Simulation summary

intermetallic PdCo₃ in Fm3̄m, No. 225
functional: PET-OMat-S (machine-learned potential)
atomic volume: 12.3 Å^3/atom

BiCdClO₂ in P2₁/m, No. 11, -1% uniaxial strain along [001]
functional: MACE-MPA-0+D3(BJ) (machine-learned potential)
atomic volume: 19.0 Å^3/atom
experiment: unstrained BiCdClO2 (P21/m): volume = 18.65 Å³/atom (293 K, diffraction)

tin silicide (Sn₇Si₅) in P3m1, No. 156, +1.2% uniaxial strain along [11-20]
functional: SevenNet-l3i5 (machine-learned potential)
atomic volume: 29.0 Å^3/atom

TiHf2SiO8 in Pm
functional: r2SCAN
atomic volume: 10.7 Å^3/atom

ordered Sn₀.₂₅Ge₀.₂₅Si₀.₅O₂ in P2/m, No. 10, -2.4% biaxial strain in the (001) plane
functional: PBE
atomic volume: 9.3 Å^3/atom

AlPS4 in I222, +1.6% biaxial strain in the (001) plane
functional: r²SCAN+D3(BJ)
atomic volume: 24.5 Å^3/atom
experiment: unstrained AlPS4 (P222): volume = 23.99 Å³/atom (diffraction)

gadolinium yttrium nitride (GdYN₂) in P6̄m2, No. 187, at 5 GPa
functional: PBEsol
atomic volume: 16.5 Å^3/atom

rhodium platinum oxide (RhPtO₄) in Pmmm, No. 47, -1.2% biaxial strain in the (001) plane
functional: PBE
atomic volume: 10.8 Å^3/atom